DFT results

Task: estimate the HSE06 result for a sheet of rhombohedral CrCl3 [R-3] (2 layers).
Answer: valence band maximum below the vacuum level 8.27 eV

Q: What does HSE06@PBE give for the (100) surface of perovskite magnesium metagermanate [Pnma] (slab thickness = 5.1 Å)?
A: The valence band maximum below the vacuum level is 7.55 eV.

Task: estimate the LDA result for an ultrathin sheet of GaInSeTe [Cm] (3-layer) (remark: doubtful).
Answer: valence band maximum below the vacuum level 5.35 eV

Task: estimate the HSE06 result for the (0001) surface of beta-silicon nitride (slab thickness = 4.4 Å).
Answer: valence band maximum below the vacuum level 6.61 eV

Q: What does HSE06 give for a sheet of H4MgMnO4 (remark: not the ground state)?
A: The valence band maximum below the vacuum level is 3.18 eV.

Q: What does LDA give for the (110) surface of zincblende GeSn (6.6-Å-thick slab passivated with hydrogen)?
A: The valence band maximum below the vacuum level is 4.71 eV.

Task: estimate the LDA result for a sheet of 3R-MoSSe [R3m] (2 layers) (remark: doubtful).
Answer: valence band maximum below the vacuum level 5.81 eV

Task: estimate the PBEsol result for the (110) surface of cadmium telluride (slab thickness = 11.5 Å).
Answer: valence band maximum below the vacuum level 5.25 eV
When it is measured, the ionisation energy is 5.78 eV ((110) face).

Q: What does RPBE give for the (110) surface of TiSiO4 [I41md] (6.6 Å film)?
A: The valence band maximum below the vacuum level is 7.57 eV.

Task: estimate the PBE result for the (110) surface of stishovite (silica) [P4_2/mnm] (slab thickness = 12.0 Å).
Answer: valence band maximum below the vacuum level 7.98 eV
Experimentally, SiO2 (amorphous) has an ionisation energy of 9.4 eV.

Task: estimate the PBE0@PBE result for the (111) surface of antifluorite Li2Se [Fm-3m] (6.9 Å film).
Answer: valence band maximum below the vacuum level 5.67 eV

Task: estimate the PBE+D3(BJ) result for an ultrathin sheet of indium monosulfide [C2/m] (3-layer).
Answer: valence band maximum below the vacuum level 5.81 eV

Q: What does PBE give for an ultrathin sheet of CrGeTe3?
A: The valence band maximum below the vacuum level is 4.97 eV.

Task: estimate the SCAN result for the (110) surface of germanium (4.0-Å-thick slab passivated with hydrogen).
Answer: valence band maximum below the vacuum level 5.10 eV

Q: What does LDA give for the (010) surface of InN3ScY [Imm2] (slab thickness = 9.4 Å)?
A: The valence band maximum below the vacuum level is 4.20 eV.

Task: estimate the rev-vdW-DF2 result for an ultrathin sheet of 2H-molybdenum ditelluride [P6_3/mmc] (layer number N = 1).
Answer: valence band maximum below the vacuum level 5.13 eV
When MoTe2 (P63/mmc) is measured, the ionisation energy is 4.9 eV ((0001) face, photoemission).